Relaxed structures from a DFT study of Ba on W's site in WS2 (P63/mmc)

They can include metastable forms and reference structures, such as a clean host or a free molecule. Learned potentials proposed many of the starting structures, and made any amorphous part.

A periodic cell (BaS36W17, charge -1, net moment 3 μB), relaxed in HSE06:
54
Lattice="9.5115 0 0 4.7557 8.2372 0 0 0 12.4942" pbc="T T T"
S 7.44 0.638 1.371
S 2.092 0.655 1.372
S 9.537 4.226 1.375
S 4.774 0.889 1.607
S 3.167 3.659 1.648
S 7.968 6.432 1.628
S 11.082 6.439 1.61
S 6.374 3.65 1.654
S 4.763 6.445 1.656
Ba 9.504 1.819 2.539
W 3.267 1.776 3.178
W 6.255 1.777 3.185
W 4.763 4.579 3.179
W 7.948 4.673 3.166
W 11.098 4.683 3.175
W 6.438 7.289 3.168
W 9.524 7.33 3.201
W 12.593 7.274 3.183
S 1.695 0.865 4.684
S 7.853 0.872 4.688
S 3.163 3.658 4.698
S 6.376 3.662 4.698
S 9.524 3.783 4.682
S 4.773 6.437 4.698
S 4.768 0.906 4.787
S 7.948 6.418 4.76
S 11.095 6.421 4.783
S 3.181 1.835 7.82
S 6.357 1.835 7.819
S 9.525 1.839 7.827
S 4.769 4.585 7.813
S 7.943 4.582 7.82
S 11.106 4.582 7.819
S 6.355 7.335 7.821
S 9.523 7.33 7.821
S 12.694 7.335 7.819
W 1.604 0.928 9.375
W 4.774 0.928 9.368
W 7.944 0.928 9.374
W 3.19 3.674 9.363
W 6.357 3.673 9.363
W 9.53 3.674 9.375
W 4.773 6.418 9.363
W 7.943 6.418 9.367
W 11.115 6.418 9.367
S 3.189 1.843 10.915
S 6.351 1.843 10.915
S 9.524 1.839 10.927
S 4.769 4.584 10.914
S 7.931 4.585 10.914
S 11.118 4.587 10.914
S 6.351 7.322 10.915
S 9.524 7.328 10.916
S 12.697 7.324 10.914

A periodic cell (BaS36W17, charge +1, net moment 1 μB), relaxed in DD-RSH-CAM with forces of up to 0.11 eV/Å left:
54
Lattice="9.5115 0 0 4.7557 8.2372 0 0 0 12.4942" pbc="T T T"
S 2.199 0.587 1.378
S 7.318 0.576 1.379
S 9.527 4.344 1.374
S 4.763 0.884 1.598
S 7.972 6.433 1.627
S 11.07 6.434 1.607
S 3.121 3.63 1.659
S 6.362 3.637 1.656
S 4.746 6.437 1.655
Ba 9.501 1.815 2.12
W 3.271 1.761 3.216
W 6.236 1.773 3.209
W 4.736 4.559 3.199
W 7.929 4.68 3.161
W 11.084 4.691 3.202
W 6.435 7.266 3.161
W 9.515 7.324 3.222
W 12.579 7.261 3.2
S 1.618 0.892 4.596
S 7.917 0.91 4.588
S 9.508 3.702 4.599
S 3.126 3.639 4.729
S 6.373 3.654 4.713
S 4.763 6.433 4.712
S 4.763 0.896 4.827
S 7.936 6.41 4.787
S 11.085 6.418 4.817
S 3.165 1.824 7.806
S 6.345 1.824 7.805
S 9.512 1.83 7.82
S 4.755 4.575 7.797
S 7.934 4.571 7.805
S 11.089 4.572 7.805
S 6.342 7.33 7.806
S 9.511 7.323 7.806
S 12.68 7.328 7.805
W 3.177 3.666 9.346
W 6.345 3.665 9.346
W 4.761 6.41 9.346
W 7.931 6.41 9.35
W 1.591 0.919 9.365
W 4.761 0.92 9.353
W 7.931 0.918 9.363
W 9.517 3.668 9.364
W 11.102 6.41 9.351
S 3.178 1.837 10.901
S 6.335 1.836 10.901
S 9.511 1.83 10.921
S 4.756 4.575 10.899
S 7.915 4.579 10.9
S 11.107 4.58 10.899
S 6.338 7.31 10.9
S 9.511 7.319 10.902
S 12.684 7.312 10.9

A periodic cell (BaS36W17, charge -1, net moment 1 μB), relaxed in DD-RSH-CAM:
54
Lattice="9.5115 0 0 4.7557 8.2372 0 0 0 12.4942" pbc="T T T"
S 2.07 0.639 1.395
S 7.448 0.635 1.365
S 9.519 4.258 1.375
S 4.765 0.886 1.593
S 6.395 3.642 1.646
S 4.767 6.423 1.646
S 11.081 6.439 1.613
S 7.981 6.457 1.605
S 3.147 3.646 1.654
Ba 9.508 1.855 2.533
W 7.942 4.719 3.15
W 3.279 1.766 3.189
W 6.242 1.768 3.183
W 4.773 4.565 3.176
W 11.101 4.691 3.179
W 6.452 7.263 3.154
W 9.521 7.337 3.205
W 12.609 7.27 3.172
S 1.695 0.859 4.68
S 7.829 0.86 4.678
S 3.158 3.658 4.7
S 6.397 3.653 4.689
S 9.516 3.814 4.689
S 4.772 6.425 4.694
S 4.764 0.902 4.81
S 7.954 6.432 4.784
S 11.104 6.423 4.783
S 3.18 1.835 7.819
S 6.357 1.835 7.818
S 9.524 1.838 7.825
S 4.769 4.583 7.811
S 7.942 4.581 7.819
S 11.106 4.581 7.818
S 6.353 7.334 7.819
S 9.525 7.33 7.819
S 12.694 7.333 7.818
W 1.603 0.927 9.376
W 4.773 0.927 9.369
W 7.944 0.927 9.376
W 3.19 3.672 9.365
W 6.356 3.673 9.365
W 9.529 3.673 9.376
W 4.773 6.416 9.365
W 7.943 6.418 9.368
W 11.115 6.417 9.368
S 3.188 1.842 10.919
S 6.35 1.841 10.919
S 9.524 1.838 10.932
S 4.769 4.582 10.92
S 7.931 4.585 10.917
S 11.118 4.585 10.918
S 6.351 7.321 10.918
S 9.525 7.327 10.919
S 12.697 7.322 10.918

A periodic cell (BaS36W17, charge -2, net moment 2 μB), relaxed in DD-RSH-CAM:
54
Lattice="9.5115 0 0 4.7557 8.2372 0 0 0 12.4942" pbc="T T T"
S 1.882 0.744 1.431
S 7.643 0.754 1.434
S 9.511 4.01 1.434
S 4.764 0.888 1.513
S 7.957 6.427 1.54
S 11.075 6.432 1.518
S 3.139 3.645 1.605
S 6.364 3.653 1.601
S 4.758 6.431 1.6
W 3.278 1.753 3.118
W 6.232 1.773 3.119
Ba 9.52 1.836 3.133
W 4.75 4.572 3.119
W 7.927 4.695 3.121
W 11.082 4.708 3.119
W 6.44 7.262 3.118
W 9.519 7.329 3.118
W 12.581 7.257 3.118
S 3.139 3.644 4.633
S 6.363 3.652 4.637
S 4.758 6.431 4.638
S 4.764 0.886 4.724
S 7.957 6.429 4.696
S 11.075 6.432 4.718
S 1.893 0.739 4.812
S 7.634 0.748 4.811
S 9.511 4.02 4.814
S 3.172 1.832 7.817
S 6.34 1.831 7.816
S 9.512 1.831 7.812
S 4.755 4.577 7.812
S 7.923 4.576 7.817
S 11.098 4.576 7.815
S 6.339 7.321 7.817
S 9.51 7.323 7.816
S 12.683 7.322 7.815
W 1.589 0.92 9.368
W 4.76 0.92 9.368
W 7.931 0.92 9.367
W 3.176 3.666 9.367
W 6.342 3.665 9.367
W 9.516 3.665 9.367
W 4.759 6.408 9.367
W 7.929 6.41 9.367
W 11.102 6.41 9.366
S 3.171 1.831 10.92
S 6.342 1.83 10.92
S 9.511 1.831 10.922
S 4.756 4.575 10.923
S 7.924 4.575 10.917
S 11.098 4.577 10.918
S 6.339 7.319 10.918
S 9.512 7.32 10.918
S 12.682 7.321 10.918

A periodic cell (BaS36W17, charge -3, net moment 1 μB), relaxed in DD-RSH-CAM:
54
Lattice="9.5115 0 0 4.7557 8.2372 0 0 0 12.4942" pbc="T T T"
S 1.882 0.745 1.417
S 7.676 0.773 1.428
S 9.511 4.015 1.415
S 4.781 0.885 1.502
S 11.085 6.452 1.513
S 3.116 3.631 1.61
S 6.349 3.658 1.599
S 4.757 6.41 1.6
S 7.943 6.425 1.56
W 3.289 1.728 3.119
W 6.239 1.779 3.118
Ba 9.536 1.85 3.129
W 4.734 4.56 3.119
W 7.922 4.668 3.118
W 11.064 4.727 3.118
W 6.408 7.271 3.122
W 9.527 7.336 3.119
W 12.598 7.26 3.121
S 3.116 3.632 4.628
S 6.351 3.658 4.636
S 4.756 6.408 4.642
S 4.783 0.884 4.734
S 7.945 6.423 4.677
S 11.085 6.449 4.725
S 1.889 0.741 4.829
S 7.67 0.767 4.816
S 9.511 4.023 4.828
S 3.172 1.831 7.815
S 6.341 1.83 7.814
S 9.512 1.831 7.811
S 4.755 4.576 7.809
S 7.921 4.575 7.815
S 11.098 4.577 7.814
S 6.337 7.321 7.816
S 9.51 7.322 7.814
S 12.682 7.324 7.812
W 1.589 0.92 9.367
W 4.76 0.918 9.368
W 7.932 0.92 9.367
W 3.177 3.665 9.367
W 6.34 3.663 9.367
W 9.515 3.665 9.367
W 4.757 6.407 9.367
W 7.928 6.41 9.367
W 11.101 6.411 9.366
S 3.171 1.83 10.922
S 6.343 1.829 10.923
S 9.512 1.831 10.924
S 4.755 4.575 10.926
S 7.923 4.574 10.918
S 11.098 4.577 10.919
S 6.337 7.319 10.919
S 9.511 7.32 10.921
S 12.682 7.322 10.92

A periodic cell (BaS36W17, charge -4), relaxed in DD-RSH-CAM:
54
Lattice="9.5115 0 0 4.7557 8.2372 0 0 0 12.4942" pbc="T T T"
S 1.866 0.745 1.424
S 7.641 0.741 1.408
S 9.513 3.967 1.422
S 4.758 0.879 1.531
S 11.079 6.411 1.536
S 3.159 3.642 1.607
S 6.349 3.646 1.595
S 4.759 6.407 1.602
S 7.939 6.404 1.556
W 3.256 1.752 3.125
W 6.238 1.772 3.12
Ba 9.493 1.798 3.124
W 4.757 4.564 3.123
W 7.924 4.649 3.118
W 11.082 4.664 3.122
W 12.594 7.24 3.128
W 6.415 7.258 3.129
W 9.511 7.309 3.124
S 3.159 3.641 4.639
S 6.353 3.645 4.644
S 4.761 0.878 4.716
S 4.758 6.402 4.653
S 7.942 6.399 4.691
S 11.078 6.407 4.712
S 1.864 0.743 4.829
S 7.643 0.738 4.839
S 9.515 3.967 4.818
S 3.171 1.816 7.816
S 6.34 1.816 7.815
S 9.511 1.817 7.813
S 4.755 4.563 7.809
S 7.92 4.561 7.816
S 11.098 4.563 7.814
S 6.337 7.306 7.817
S 9.51 7.308 7.814
S 12.681 7.311 7.812
W 1.589 0.905 9.371
W 4.76 0.905 9.372
W 7.931 0.906 9.371
W 6.34 3.648 9.371
W 3.176 3.651 9.371
W 9.515 3.652 9.37
W 4.755 6.394 9.371
W 7.927 6.395 9.371
W 11.101 6.397 9.37
S 3.171 1.817 10.928
S 6.343 1.814 10.93
S 9.512 1.817 10.929
S 4.756 4.562 10.933
S 7.921 4.56 10.924
S 11.097 4.564 10.925
S 6.336 7.304 10.926
S 9.511 7.306 10.927
S 12.681 7.308 10.926

A periodic cell (BaS36W17, charge +2), relaxed in DD-RSH-CAM with forces of up to 0.12 eV/Å left:
54
Lattice="9.5115 0 0 4.7557 8.2372 0 0 0 12.4942" pbc="T T T"
S 2.236 0.588 1.392
S 7.265 0.554 1.404
S 9.544 4.354 1.394
S 4.761 0.881 1.611
S 11.068 6.434 1.623
S 3.146 3.642 1.674
S 6.366 3.631 1.684
S 7.965 6.422 1.665
S 4.745 6.457 1.684
Ba 9.482 1.79 2.006
W 3.265 1.778 3.235
W 6.229 1.775 3.242
W 4.742 4.568 3.224
W 7.941 4.662 3.202
W 11.095 4.677 3.22
W 6.435 7.287 3.201
W 9.513 7.323 3.245
W 12.571 7.261 3.232
S 1.586 0.914 4.595
S 7.941 0.925 4.587
S 9.513 3.657 4.596
S 6.374 3.65 4.747
S 4.761 6.442 4.744
S 4.752 0.901 4.847
S 3.132 3.643 4.753
S 7.934 6.405 4.809
S 11.081 6.409 4.836
S 3.166 1.823 7.793
S 6.345 1.822 7.792
S 9.512 1.831 7.806
S 4.756 4.575 7.783
S 7.936 4.572 7.789
S 11.088 4.572 7.789
S 6.343 7.331 7.791
S 9.509 7.323 7.795
S 12.678 7.328 7.79
W 1.592 0.919 9.347
W 4.762 0.921 9.337
W 7.933 0.918 9.344
W 3.178 3.667 9.327
W 6.347 3.666 9.326
W 9.518 3.67 9.345
W 4.762 6.413 9.327
W 7.933 6.41 9.332
W 11.101 6.41 9.333
S 3.177 1.839 10.884
S 6.337 1.837 10.882
S 9.511 1.829 10.9
S 4.757 4.577 10.878
S 7.915 4.579 10.881
S 11.106 4.58 10.881
S 6.338 7.311 10.883
S 9.511 7.318 10.886
S 12.684 7.312 10.881

A periodic cell (BaS36W17, charge -2), relaxed in DD-RSH-CAM:
54
Lattice="9.5115 0 0 4.7557 8.2372 0 0 0 12.4942" pbc="T T T"
S 1.901 0.736 1.422
S 7.679 0.772 1.443
S 9.518 4.047 1.417
S 4.791 0.876 1.467
S 11.083 6.47 1.482
S 3.072 3.608 1.606
S 6.358 3.653 1.61
S 4.754 6.402 1.609
S 7.946 6.429 1.572
W 3.339 1.715 3.118
W 6.207 1.756 3.118
Ba 9.558 1.87 3.132
W 4.705 4.533 3.119
W 7.931 4.672 3.119
W 11.077 4.776 3.118
W 12.571 7.246 3.12
W 6.408 7.273 3.12
W 9.539 7.346 3.118
S 3.07 3.608 4.63
S 6.358 3.652 4.626
S 4.753 6.401 4.631
S 7.947 6.43 4.665
S 1.909 0.73 4.822
S 7.67 0.766 4.802
S 4.791 0.875 4.769
S 9.517 4.057 4.828
S 11.083 6.468 4.755
S 3.171 1.831 7.818
S 6.341 1.83 7.816
S 9.511 1.831 7.812
S 4.755 4.575 7.811
S 7.921 4.575 7.817
S 11.098 4.576 7.816
S 6.337 7.319 7.817
S 9.508 7.321 7.818
S 12.683 7.323 7.815
W 1.588 0.919 9.367
W 4.76 0.919 9.368
W 7.932 0.92 9.367
W 3.176 3.665 9.367
W 6.34 3.664 9.367
W 9.515 3.665 9.367
W 4.757 6.407 9.367
W 7.927 6.409 9.367
W 11.101 6.411 9.366
S 3.17 1.831 10.919
S 6.342 1.83 10.92
S 9.511 1.831 10.922
S 4.755 4.575 10.924
S 7.922 4.574 10.917
S 11.098 4.577 10.916
S 6.337 7.319 10.918
S 9.509 7.319 10.917
S 12.682 7.322 10.918

A periodic cell (BaS36W17, net moment 2 μB), relaxed in DD-RSH-CAM:
54
Lattice="9.5115 0 0 4.7557 8.2372 0 0 0 12.4942" pbc="T T T"
S 2.14 0.637 1.397
S 7.333 0.567 1.357
S 9.547 4.311 1.384
S 4.761 0.894 1.626
S 7.971 6.449 1.631
S 11.079 6.433 1.628
S 6.411 3.629 1.67
S 3.193 3.671 1.652
S 4.772 6.445 1.663
Ba 9.459 1.819 2.262
W 3.253 1.806 3.196
W 6.251 1.761 3.216
W 4.787 4.578 3.199
W 7.965 4.703 3.183
W 11.121 4.664 3.188
W 6.444 7.284 3.181
W 9.514 7.329 3.225
W 12.603 7.263 3.197
S 1.612 0.907 4.619
S 7.882 0.888 4.632
S 9.519 3.723 4.621
S 3.181 3.67 4.728
S 6.405 3.651 4.721
S 4.778 6.437 4.723
S 4.738 0.911 4.808
S 7.948 6.431 4.801
S 11.099 6.405 4.799
S 3.179 1.834 7.822
S 6.358 1.833 7.819
S 9.525 1.839 7.833
S 4.77 4.584 7.812
S 7.947 4.581 7.82
S 11.104 4.58 7.82
S 6.355 7.337 7.821
S 9.525 7.33 7.821
S 12.694 7.335 7.82
W 1.605 0.928 9.381
W 4.775 0.928 9.369
W 7.944 0.927 9.379
W 3.191 3.674 9.364
W 6.358 3.673 9.363
W 9.53 3.675 9.38
W 4.775 6.418 9.364
W 7.944 6.418 9.367
W 11.116 6.418 9.368
S 3.191 1.844 10.919
S 6.349 1.844 10.917
S 9.524 1.838 10.937
S 4.771 4.583 10.917
S 7.929 4.587 10.917
S 11.12 4.587 10.918
S 6.352 7.319 10.918
S 9.525 7.328 10.92
S 12.698 7.32 10.916

A periodic cell (BaS36W17), relaxed in DD-RSH-CAM:
54
Lattice="9.5115 0 0 4.7557 8.2372 0 0 0 12.4942" pbc="T T T"
S 2.151 0.607 1.387
S 7.398 0.614 1.384
S 9.525 4.309 1.381
S 4.777 0.891 1.593
S 6.377 3.651 1.65
S 7.998 6.449 1.609
S 11.081 6.44 1.603
S 3.102 3.622 1.67
S 4.76 6.436 1.65
Ba 9.537 1.85 2.336
W 7.933 4.713 3.142
W 6.461 7.258 3.14
W 3.304 1.754 3.211
W 6.24 1.779 3.195
W 4.744 4.564 3.189
W 11.094 4.723 3.204
W 9.532 7.336 3.217
W 12.587 7.263 3.189
S 1.681 0.87 4.631
S 7.87 0.882 4.628
S 9.515 3.767 4.639
S 3.135 3.643 4.717
S 6.387 3.667 4.692
S 4.78 6.438 4.691
S 4.782 0.9 4.835
S 7.956 6.424 4.786
S 11.096 6.431 4.824
S 3.178 1.834 7.825
S 6.357 1.835 7.825
S 9.524 1.838 7.836
S 4.768 4.583 7.818
S 7.943 4.58 7.826
S 11.103 4.58 7.825
S 6.353 7.335 7.826
S 9.526 7.332 7.825
S 12.694 7.335 7.825
W 1.602 0.927 9.384
W 4.773 0.928 9.373
W 7.943 0.927 9.383
W 3.189 3.672 9.369
W 6.356 3.672 9.37
W 9.528 3.674 9.383
W 4.772 6.416 9.369
W 7.943 6.418 9.371
W 11.115 6.418 9.372
S 3.189 1.843 10.921
S 6.348 1.843 10.922
S 9.523 1.838 10.94
S 4.768 4.582 10.922
S 7.929 4.586 10.921
S 11.118 4.586 10.921
S 6.351 7.319 10.921
S 9.524 7.327 10.922
S 12.696 7.321 10.921

A periodic cell (BaS36W17, charge -1, net moment 3 μB), relaxed in DD-RSH-CAM:
54
Lattice="9.5115 0 0 4.7557 8.2372 0 0 0 12.4942" pbc="T T T"
S 7.436 0.636 1.367
S 2.096 0.654 1.368
S 9.538 4.232 1.372
S 4.775 0.889 1.603
S 3.168 3.659 1.644
S 7.968 6.433 1.626
S 11.082 6.441 1.606
S 6.374 3.65 1.651
S 4.763 6.446 1.654
Ba 9.504 1.819 2.531
W 3.267 1.777 3.179
W 6.255 1.777 3.185
W 4.763 4.579 3.179
W 7.948 4.671 3.166
W 11.099 4.683 3.175
W 6.437 7.291 3.168
W 9.524 7.33 3.201
W 12.594 7.274 3.184
S 1.696 0.866 4.688
S 7.853 0.872 4.691
S 3.163 3.658 4.702
S 6.376 3.662 4.701
S 9.525 3.783 4.685
S 4.773 6.438 4.702
S 4.768 0.906 4.789
S 7.947 6.418 4.76
S 11.095 6.422 4.785
S 3.181 1.835 7.818
S 6.357 1.835 7.817
S 9.525 1.839 7.824
S 4.768 4.584 7.81
S 7.943 4.582 7.818
S 11.105 4.582 7.817
S 6.354 7.334 7.819
S 9.523 7.329 7.819
S 12.694 7.334 7.817
W 1.604 0.927 9.376
W 4.774 0.928 9.368
W 7.944 0.928 9.374
W 3.19 3.674 9.363
W 6.357 3.673 9.363
W 9.529 3.674 9.375
W 4.773 6.417 9.364
W 7.943 6.418 9.368
W 11.115 6.418 9.367
S 3.189 1.843 10.918
S 6.35 1.843 10.918
S 9.524 1.839 10.93
S 4.769 4.584 10.917
S 7.931 4.585 10.916
S 11.118 4.586 10.916
S 6.351 7.322 10.917
S 9.524 7.328 10.919
S 12.697 7.323 10.917

A periodic cell (BaS36W17, charge -1, net moment 1 μB), relaxed in HSE06 with forces of up to 0.21 eV/Å left:
54
Lattice="9.5115 0 0 4.7557 8.2372 0 0 0 12.4942" pbc="T T T"
S 4.744 0.91 1.461
S 7.93 6.425 1.467
S 11.066 6.424 1.458
S 1.688 0.845 1.562
S 7.808 0.856 1.573
S 3.132 3.654 1.555
S 6.348 3.663 1.555
S 9.492 3.807 1.565
S 4.75 6.44 1.556
W 9.498 7.331 3.046
W 3.243 1.773 3.07
W 6.236 1.781 3.068
W 4.733 4.587 3.073
W 7.909 4.704 3.085
W 11.066 4.7 3.074
W 6.431 7.26 3.09
W 12.563 7.262 3.073
Ba 9.506 1.833 3.691
S 4.749 0.889 4.641
S 3.129 3.65 4.598
S 6.35 3.653 4.595
S 4.745 6.444 4.603
S 7.954 6.433 4.635
S 11.048 6.439 4.649
S 2.067 0.633 4.866
S 7.438 0.643 4.861
S 9.496 4.225 4.86
S 3.161 1.844 7.825
S 6.321 1.843 7.826
S 9.497 1.838 7.812
S 4.74 4.584 7.825
S 7.903 4.586 7.826
S 11.088 4.586 7.824
S 6.323 7.323 7.826
S 9.495 7.33 7.824
S 12.669 7.324 7.825
W 1.579 0.927 9.366
W 4.747 0.928 9.374
W 7.918 0.927 9.366
W 3.163 3.674 9.377
W 6.331 3.673 9.377
W 9.504 3.674 9.365
W 4.747 6.417 9.377
W 7.917 6.419 9.374
W 11.09 6.419 9.373
S 3.152 1.835 10.922
S 6.329 1.834 10.922
S 9.496 1.838 10.914
S 4.74 4.583 10.928
S 7.915 4.581 10.92
S 11.078 4.582 10.92
S 6.325 7.333 10.921
S 9.497 7.33 10.92
S 12.666 7.333 10.921

A periodic cell (BaS36W17, charge -1, net moment 1 μB), relaxed in DD-RSH-CAM with forces of up to 0.20 eV/Å left:
54
Lattice="9.5115 0 0 4.7557 8.2372 0 0 0 12.4942" pbc="T T T"
S 4.738 0.902 1.44
S 7.927 6.43 1.464
S 11.075 6.425 1.468
S 1.679 0.854 1.563
S 7.804 0.866 1.571
S 3.129 3.656 1.552
S 6.364 3.659 1.552
S 9.491 3.817 1.557
S 4.747 6.425 1.556
W 9.497 7.334 3.044
W 3.255 1.765 3.066
W 6.211 1.772 3.061
W 4.744 4.564 3.072
W 7.911 4.713 3.089
W 11.07 4.691 3.076
W 6.425 7.263 3.088
W 12.582 7.278 3.076
Ba 9.498 1.855 3.702
S 3.126 3.648 4.6
S 6.37 3.643 4.598
S 4.744 6.425 4.6
S 7.95 6.444 4.636
S 11.054 6.444 4.639
S 4.746 0.884 4.656
S 2.057 0.637 4.868
S 7.434 0.643 4.868
S 9.498 4.249 4.873
S 3.16 1.842 7.823
S 6.321 1.842 7.825
S 9.496 1.837 7.811
S 4.74 4.583 7.823
S 7.902 4.586 7.825
S 11.088 4.586 7.823
S 6.323 7.322 7.825
S 9.495 7.329 7.823
S 12.668 7.323 7.824
W 1.578 0.927 9.366
W 4.747 0.927 9.374
W 7.919 0.927 9.366
W 3.163 3.673 9.376
W 6.331 3.673 9.377
W 9.504 3.674 9.365
W 4.747 6.416 9.377
W 7.917 6.419 9.374
W 11.09 6.418 9.372
S 3.151 1.834 10.923
S 6.329 1.834 10.923
S 9.496 1.837 10.915
S 4.74 4.582 10.929
S 7.914 4.58 10.921
S 11.078 4.582 10.921
S 6.325 7.333 10.922
S 9.498 7.328 10.921
S 12.666 7.332 10.922

A periodic cell (BaS36W17, charge -1, atomic moments summing to 0.8 μB), relaxed in r2SCAN+rVV10 with forces of up to 0.17 eV/Å left:
54
Lattice="9.5115 0 0 4.7557 8.2372 0 0 0 12.4942" pbc="T T T"
S 4.735 0.901 1.423
S 3.126 3.653 1.54
S 6.369 3.656 1.544
S 9.492 3.814 1.546
S 4.749 6.421 1.545
S 7.925 6.434 1.454
S 11.076 6.427 1.455
S 1.67 0.86 1.556
S 7.807 0.868 1.559
W 9.498 7.337 3.047
W 3.262 1.764 3.063
W 6.208 1.766 3.058
W 4.744 4.558 3.072
W 7.916 4.718 3.087
W 11.075 4.697 3.075
W 6.422 7.265 3.088
W 12.585 7.275 3.077
Ba 9.501 1.859 3.713
S 3.122 3.644 4.61
S 6.378 3.638 4.604
S 4.745 6.42 4.611
S 7.947 6.448 4.648
S 4.745 0.886 4.673
S 11.057 6.447 4.652
S 2.049 0.642 4.884
S 7.437 0.64 4.884
S 9.502 4.255 4.89
S 3.16 1.843 7.813
S 6.32 1.842 7.815
S 9.496 1.837 7.797
S 4.74 4.583 7.811
S 7.901 4.586 7.816
S 11.089 4.586 7.813
S 6.322 7.321 7.814
S 9.495 7.329 7.811
S 12.669 7.322 7.813
W 1.577 0.926 9.364
W 4.746 0.926 9.373
W 7.917 0.926 9.365
W 3.163 3.673 9.375
W 6.329 3.672 9.377
W 9.503 3.673 9.363
W 4.746 6.414 9.376
W 7.916 6.418 9.374
W 11.089 6.417 9.371
S 3.151 1.834 10.931
S 6.329 1.834 10.932
S 9.496 1.837 10.925
S 4.74 4.582 10.939
S 7.914 4.58 10.93
S 11.079 4.581 10.93
S 6.324 7.332 10.931
S 9.498 7.327 10.93
S 12.666 7.332 10.932
